DFT results

Formula & Space group & Case & Functional & Volume [Å3/atom] & observed \\
\hline
orthorhombic ordered CdS$_{0.25}$Se$_{0.375}$Te$_{0.375}$ & Pmm2 & - & SevenNet-0 (machine-learned potential) & 27.0 & - \\
Cd3SSe2 & P-3m1 & - & MACE-MPA-0 (machine-learned potential) & 22.7 & - \\
rhombohedral Hf$_3$W$_3$Ga$_2$ & R32 & +1.5% biaxial strain in the (0001) plane & DFT-PBE & 18.1 & - \\
orthorhombic Cr$_2$VO$_5$ & Cmcm & - & PBE+U & 11.5 & - \\
cubic indium monosulfide & Pm$\bar{3}$m & - & DFT-r2SCAN & 20.6 & InS (Pnnm): volume = 23.29 Å³/atom (diffraction) \\
Ti$_3$C$_2$Ge MAX phase & - & at 1.5 GPa & DFT-PBEsol & 11.9 & - \\
trigonal Pb$_3$C$_2$Ge & P3m1 & - & DFT-PBEsol & 22.4 & - \\
rhombohedral InScO$_3$ & R32 & - & PET-OMat-S (machine-learned potential) & 12.6 & - \\
rhombohedral Bi & R-3m & - & DFT-PBEsol & 34.4 & volume = 35.38 Å³/atom (diffraction) \\
β-AlCo & - & - & SCAN & 11.2 & - \\
SrZrPt4 & F-43m & -0.75% biaxial strain in the (110) plane & DFT-PBEsol & 18.0 & - \\
trigonal ordered Cd$_{0.5}$Zn$_{0.5}$Te & P3m1 & - & DFT (LDA) & 30.5 & - \\
tetragonal Na$_2$PtH$_4$ & I4/mmm & - & DFT-PBEsol & 12.8 & volume = 13.49 Å³/atom (diffraction) \\
tetragonal GeBiSbSe$_4$ & I$\bar{4}$m2 & at 2 GPa & PET-MAD-S 1.6 (machine-learned potential) & 26.2 & - \\
SnPt2Te6 & P-3m1 & - & rev-vdW-DF2 & 26.9 & - \\
rhombohedral SnSTe & R3m & - & DFT-PBE & 28.5 & - \\